crystal, symmetry, case, functional, remark, result, lab value
Co3Ga2Al, "P4/mmm, No. 123", -, r2SCAN, -, lowest bulk plasmon energy 18.81 eV; width of the hyperbolic region 0.00 eV, -
tetragonal CdSnAs2 (100) covered by cubic ZnGa2O4 (100), -, -, r²SCAN+rVV10, -, work of interfacial separation 0.83 J/m^2, -
H-terminated diamond (001)/ScAg4 interface, -, -, r2SCAN, -, energy per unit interface area 1.34 J/m^2, -
tetragonal Pb2ZrTiO6 (110) [perovskite (100)]/orthorhombic PdSe2 (001) junction, -, -, r²SCAN+rVV10 with HSE06 band edges, -, VBM of Pb2ZrTiO6 relative to PdSe2 -0.62 eV; CBM of Pb2ZrTiO6 relative to PdSe2 1.90 eV, -
Sr6ZnIr2O12, "C2/m, No. 12", -, r2SCAN, -, principal component of the electric field gradient at the iridium site 19.5 ×10²¹ V/m²; asymmetry parameter of the electric field gradient at Ir 0.41, -
PbSb2O6-type CaSb2O6, P-31m, "Fe on Sb's site, in the growth that favours it most", r²SCAN with HSE06 band edges, further charges may be stable, "formation energy (charge +1, Fermi level at VBM) 0.73 eV; formation energy (charge 0, Fermi level at VBM) 1.53 eV; formation energy (charge -1, Fermi level at VBM) 4.59 eV; formation energy (charge -2, Fermi level at VBM) 8.31 eV", -
SrIr3Si2, "P6/mmm, No. 191", -, r2SCAN, -, magnitude of the Ir quadrupole coupling constant 229 MHz; highest NQR transition frequency for Ir 115 MHz, -
Sr8AgN2, "C2/m, No. 12", -, r²SCAN+rVV10, -, "plasma frequency ω_p 1.42 eV; rms Fermi velocity ⟨v_F²⟩^(1/2) 2.74 ×10⁵ m/s; ρλ 71.0 ×10⁻¹⁶ Ω m²; ħω_p,min 1.10 eV; ħω_p (max) 1.60 eV; product of resistivity and electron mean free path along the most favourable axis 60.4 ×10⁻¹⁶ Ω m²", -
triclinic WO3, -, "point defect Sb_W, 2i site at (0.25, 0.53, 0.72), under the growth conditions most favorable for the defect", r²SCAN with HSE06 band edges, -, formation energy with the Fermi level at midgap 1.49 eV, -
Cu2ZnSnSe4, I-42m, Sb on Sn's site, HSE06, -, donor level (+/0) above E_v 0.40 eV; donor level (+/0) below E_c 0.21 eV, -
Ag10Si3S11, "P-1, No. 2", point defect v_Si, HSE06, -, transition level (0/2-) above E_v 0.94 eV; transition level (0/2-) below E_c 1.07 eV; triple acceptor level (2-/3-) above E_v 1.24 eV; triple acceptor level (2-/3-) below E_c 0.77 eV, -
corundum-type Mg4Ta2O9, P-3c1, -, r2SCAN, -, electron effective mass including polaronic renormalisation 2.9 m₀, -
BiAuO2, "P2_1/m, No. 11", Au-197 Mossbauer data, r2SCAN, -, quadrupolar splitting for Au -3.81 mm/s; principal component of the electric field gradient at the gold site -35.9 ×10²¹ V/m²; asymmetry parameter of the electric field gradient at Au 0.05, -
Fe6GaSi, "P4/mmm, No. 123", -, r²SCAN + spin-orbit coupling, -, orbital magnetic moment of silicon with spins along c -0.004 Bohr magnetons; orbital magnetic moment of silicon with spins along the a axis -0.003 Bohr magnetons, -
MgAl2Se4, "I-42m, No. 121", -, r²SCAN and r²SCAN+rVV10, signs depend on the cell's orientation, Pockels coefficient r63 0.81 pm/V; Pockels coefficient r41 0.74 pm/V, -
smithsonite (ZnCO3), -, point defect F_O, r²SCAN with HSE06 band edges, -, classical nonradiative hole-trapping barrier (defect charge 0 before capture) 0.20 eV, -
FeNi2, "C2/m, No. 12", -, r²SCAN + spin-orbit coupling, -, Fe orbital moment for magnetization along [0.64 0 1] 0.053 Bohr magnetons; μ_orb of Fe (spins ∥ b) 0.055 Bohr magnetons, -
rhombohedral LaAlO3, R-3c, interstitial H next to interstitial H, PBE0, -, pairing energy for H_i[-] + H_i[-] -> (H_i–H_i)[2-] (energy cost of separating the pair) -0.29 eV, -
Zr5Co2Au2, "Cmce, No. 64", -, r2SCAN, -, magnitude of the Au quadrupole coupling constant 292 MHz; highest NQR transition frequency for Au 148 MHz, -
TaRhAu, "Imm2, No. 44", -, r2SCAN, -, principal component of the electric field gradient at the gold site -14.8 ×10²¹ V/m²; asymmetry parameter of the electric field gradient at Au 0.47; magnitude of the Au quadrupole coupling constant 196 MHz; highest NQR transition frequency for Au 102 MHz, -
Ba5IrBr5, "C2/m, No. 12", Ir-193 Mossbauer data, r²SCAN+rVV10, -, quadrupolar splitting for Ir 6.88 mm/s; principal component of the electric field gradient at the iridium site 44.4 ×10²¹ V/m²; asymmetry parameter of the electric field gradient at Ir 0.18, -
SbTeI, "C2/m, No. 12", -, revTPSS, -, lattice parameter a 14.168 Å; lattice constant b 4.225 Å; c lattice constant 9.334 Å; β 129.68 °, "a = 13.698, b = 4.229, c = 9.191 Å (monoclinic, single crystal, single-crystal XRD, on the paper's own axes)"
Ti3CrIr2, P4/mmm, -, r2SCAN, -, Curie point T_c 377 K, -
Na2PtO3, Fddd, -, r²SCAN + spin-orbit coupling, -, "intrinsic Seebeck coefficient along the a axis at 900 K -682 μV/K; S_b (undoped, 900 K) -586 μV/K; Seebeck coefficient along c at zero doping and T = 900 K -678 μV/K", -
MnAl, "P4/nmm, No. 129", -, r2SCAN, -, Weiss temperature -872 K, MnAl (phase not stated): Curie-Weiss temperature 646 K (approximate)
Au3InSn3, "R-3, No. 148", -, r2SCAN, -, principal component of the electric field gradient at the gold site 10.8 ×10²¹ V/m²; asymmetry parameter of the electric field gradient at Au 0.65; magnitude of the Au quadrupole coupling constant 143 MHz; highest NQR transition frequency for Au 76.5 MHz, -
Mn3Rh4Sb, "I4/mmm, No. 139", -, r²SCAN + spin-orbit coupling, -, orbital magnetic moment of rhodium with spins along c 0.017 Bohr magnetons; orbital magnetic moment of rhodium with spins along the a axis 0.015 Bohr magnetons, -
Pd3Pt, "I4/mmm, No. 139", -, r2SCAN, -, universal elastic anisotropy (A_U) 0.53, -
Ni14RuIr, "Amm2, No. 38", -, r²SCAN + spin-orbit coupling, -, magnetocrystalline anisotropy K 0.027 MJ/m³; MAE 0.0020 meV per magnetic atom, -
LaAuTe, "P4/nmm, No. 129", -, r²SCAN+rVV10, -, principal component of the electric field gradient at the gold site 20.1 ×10²¹ V/m²; asymmetry parameter of the electric field gradient at Au 0.00, -
Nd3IrO7, Pm, 193Ir Mössbauer spectrum, r2SCAN, -, quadrupolar splitting for Ir 4.24 mm/s; principal component of the electric field gradient at the iridium site 24.3 ×10²¹ V/m²; asymmetry parameter of the electric field gradient at Ir 0.92, -
C16H12ClN3S, "P-1, No. 2", -, r²SCAN+rVV10 shifted to the HSE06 gap, -, Abbe number 5.4, -